{"compound": "Bi₂Ca₅OSe", "space_group": "P4/mmm", "method": "r²SCAN", "computed band gap [eV]": 1.26}
{"compound": "1T-VSe₂", "system": "P = 1 GPa", "method": "PBEsol", "density of states within about 0.2 eV of the Fermi energy [states/eV per atom]": 0.578, "Fermi velocity averaged over the Fermi surface [10⁵ m/s]": 3.023, "spin polarization P close to the Fermi level [%]": -0.98, "maximum local spin moment [Bohr magnetons]": 0.678}
{"compound": "ScBi2S4", "space_group": "R-3m", "method": "PET-OMat-S (machine-learned potential)", "remark": "doubtful: it includes the strain energy of another functional's geometry", "heat of formation [eV per atom]": -0.72}
{"compound": "C₄H₅NO₄S", "space_group": "P-1", "system": "under biaxial strain of +1% in the (100) plane", "observed": "unstrained C4H5NO4S (P-1): volume 10.29 Å³/atom (150 K, diffraction)", "method": "r2SCAN+D3(BJ)", "V/N [A^3/atom]": 9.9}
{"compound": "W2CoPtNi2", "space_group": "P4mm", "method": "LAK", "remark": "doubtful: it includes the strain energy of another functional's geometry", "heat of formation [eV per atom]": 0.13}
{"compound": "PdK₂Te₂", "space_group": "Cmc2₁", "method": "HSE06", "computed lowest direct bandgap [eV]": 1.946, "median photon energy of the optical transitions [eV]": 4.245}
{"compound": "Ba3Mg2Cu2As4", "space_group": "P-3m1", "method": "vdW-DF-C09", "V/N [A^3/atom]": 25.4}
{"compound": "K₂Mg₂SbBi", "space_group": "I-4m2", "method": "optPBE-vdW", "me* [m0]": 0.10}
{"compound": "CuAs₂O₆", "space_group": "P-1", "system": "-2.4% strain applied along the [010] axis", "method": "r2SCAN+D3(BJ)", "maximum local spin moment [Bohr magnetons]": 0.640, "E_strain [meV/atom]": 3.738, "axial stress under uniaxial loading (tensile positive) [GPa]": -3.510}
{"compound": "Ni5Cu7", "space_group": "P3m1", "method": "MACE-MPA-0 (machine-learned potential)", "frequency of the lowest Γ-point optical mode (negative values denote imaginary frequencies) [cm-1]": 29.57}
{"compound": "CoNbTa₂Zr₂", "space_group": "C2/m", "system": "+2% strain applied along the [001] axis", "method": "PET-OMAD-S (machine-learned potential)", "V/N [A^3/atom]": 18.2}
{"compound": "Al₂MoNb₃C₂", "space_group": "P3m1", "method": "HSE12s", "density of states within about 0.2 eV of the Fermi energy [states/eV per atom]": 0.310, "Hill shear modulus [GPa]": 129.4, "E_VRH [GPa]": 319.0, "elastic tensor component C11 [GPa]": 352.3, "elastic tensor component C12 [GPa]": 95.47, "elastic tensor component C13 [GPa]": 144.0}